Computed values

formula; symmetry; case; functional; remark; result; expt.
PtCu₅In₄; P3m1, no. 156; in the PtCu₅Al₄ lattice; GGA-PBEsol; -; "mean nearest-neighbour distance 2.526 Å; average In-site bond length (12 nearest neighbors) 2.781 Å"; -
GaIn₃N₃As; P3m1, no. 156; -; PET-MAD-S 1.6 (machine-learned potential); -; lowest zone-centre optic mode frequency (negative when imaginary) 43.36 cm⁻¹; -
MoNi₇; Fm3̄m, no. 225; -1.5% (001) biaxial strain; PBEsol+DMFT; -; "highest long-lived on-site d-electron moment in the paramagnetic (PM) phase 0.420 μ_B; largest instantaneous d-shell magnetic moment 1.794 μ_B; quasiparticle mass renormalization 1.804"; -
In2O6BrCl; R3m; -; r²SCAN0+SOC; -; average volume per atom 17.7 Å³/atom; -
AlSiO3; P-31m; -2% uniaxial strain along [1-100]; r²SCAN; -; "directional harmonic mean hole mass ⟨1/m_h*⟩⁻¹ 0.853 m_e; E_strain 4.693 meV/atom; stress along the uniaxial loading direction (positive for tension) -7.075 GPa"; -
NbCd3; Pm-3m; -; MS0; -; average volume per atom 19.2 Å³/atom; volume = 18.72 Å³/atom (diffraction)
UAsTe; P4/nmm; -; LDA; -; net magnetic moment μ 0.73 μ_B/atom; UAsTe (I4/mmm): saturation moment per atom = 0.43 μB (magnetization)
LaCuSb₂O₇Cl; P4/mmm, no. 123; pressurized to 12 GPa; HSE; -; maximum local spin moment 0.775 μ_B; -
MgLa2SiO6; R-3; -3.6% biaxial strain in the (0001) plane, other dimensions held; HSE; doubtful; directional harmonic mean hole mass ⟨1/m_h*⟩⁻¹ 1.702 m_e; -
RuCuAl₂; P4/mmm, no. 123; -; GGA-PBEsol; -; "second-order elastic constant C13 125.3 GPa; second-order elastic constant C33 250.7 GPa; second-order elastic constant C44 108.8 GPa; Poisson's ratio (Voigt–Reuss–Hill average) 0.274; longitudinal sound speed in the polycrystalline material 6.486 km/s; transverse elastic wave velocity in the polycrystal 3.619 km/s"; -
CH₃Br; P2₁/c, no. 14; -; rVV10; doubtful; a 4.096 Å; -
Co₄Ag₃Al; Cm, no. 8; ferromagnetic; r²SCAN; -; "a 9.246 Å; cell parameter along the b axis 2.866 Å; cell length c 8.843 Å; mass density 8.814 g/cc; mean nearest-neighbour distance 2.507 Å; lattice parameter β (conventional cell) 109.5 degrees"; -
ReCo₂Si; Fm3̄m, no. 225; -; SevenNet-0 (machine-learned potential); without LO-TO splitting; highest Γ-point phonon frequency 239 cm⁻¹; -
Ag₃NbS₃Se; R3m, no. 160; -; LAK; -; computed minimum vertical band gap 2.256 eV; -
NaSrHgBi; F4̄3m, no. 216; -3% (001) biaxial strain; HSE; -; effective mass of electrons 0.19 m_e; -
Ga₄Al₃Sb₄As₃; R3m, no. 160; -; PET-OMAD-S (machine-learned potential); -; "polycrystalline shear modulus in the Voigt-Reuss-Hill approximation 29.53 GPa; VRH-averaged elastic modulus E 75.04 GPa; second-order elastic constant C11 98.00 GPa; second-order elastic constant C12 33.87 GPa; second-order elastic constant C13 29.55 GPa; second-order elastic constant C33 108.8 GPa"; -
Si7Ge2Sn5; R3m; -; PET-OMat-S (machine-learned potential); -; bulk elastic modulus 56 GPa; -
IrSnSe₄; P2/m, no. 10; -; BEEF-vdW; -; electronic density of states near the Fermi level (within about 0.2 eV) 0.482 states/eV per atom; -
Au₈Ba₂Bi₃P; Pm, no. 6; -; r²SCAN; doubtful: it includes the strain energy of another functional's geometry; formation energy per atom -0.28 eV per atom; -
In₂Ga₃P₄As; Cm, no. 8; pressurized to 2 GPa; HSE; -; "distance from Ga to its farthest first-shell neighbor 2.429 Å; volume strain ε_V -2.476 %"; -
TiAl3-type TaPd₃; -; +1.6% uniaxial deformation along [100]; r²SCAN-L; -; "electronic density of states near the Fermi level (within about 0.2 eV) 0.374 states/eV per atom; average Fermi velocity 5.175 10⁵ m/s"; -
TiAlB₄; P6/mmm, no. 191; -3% (112̄0) biaxial strain; rMS-RPBEl; -; computed bandgap energy 0.00 eV; -
In₅Ga₂PSb₆; R3m, no. 160; +1% (0001) biaxial strain; r²SCAN; -; perpendicular strain ε_⊥ along the (0001) normal -0.529 %; -
Cr3Si-type V₃Ge; -; +1.5% uniaxial deformation along [110]; vdW-DF3-opt1; -; "electronic density of states near the Fermi level (within about 0.2 eV) 1.515 states/eV per atom; E_strain 0.359 meV/atom; stress along the uniaxial loading direction (positive for tension) 1.873 GPa"; -
Ti₂Co₃Ge; P6₃/mmc, no. 194; in the Hf₂Co₃Ge lattice; GGA-PBEsol; -; "mean nearest-neighbour distance 2.500 Å; average Ti-site bond length (16 nearest neighbors) 2.879 Å"; -
Ne; Fm3̄m, no. 225; -; rVV10; -; computed bandgap energy 11.75 eV; Ne (Fm-3m): band gap = 21.58 eV (at an unstated temperature, by optical transmission, on a film)
Pd2B; Pnnm; -1.6% uniaxial strain along [010]; PET-OMat-S (machine-learned potential); -; "E_strain 0.897 meV/atom; stress along the uniaxial loading direction (positive for tension) -1.379 GPa"; -
TiPtTe₄; P2/m, no. 10; -; SCAN; -; electronic density of states near the Fermi level (within about 0.2 eV) 0.539 states/eV per atom; -
Ag₃AsSe₃; R3c, no. 161; biaxially strained by +1.5% in the (0001) plane, cell otherwise fixed; GGA-PBEsol; -; "directional harmonic mean hole mass ⟨1/m_h*⟩⁻¹ 0.394 m_e; E_strain 2.498 meV/atom; average in-plane stress (σ_xx + σ_yy)/2 (tensile > 0) 1.234 GPa"; -
CuAlSe₂; Pmm2, no. 25; -; r²SCAN; -; E − E(I4̄2d ordering) 12.89 meV/atom; -
LaZn₂SbAs; P4/nmm, no. 129; -; HSE12s; -; electronic density of states near the Fermi level (within about 0.2 eV) 0.328 states/eV per atom; -
Ni3PdPt4Bi8; P-3m1; -; GGA-PBEsol; -; electronic density of states near the Fermi level (within about 0.4 eV) 0.538 states/eV per atom; -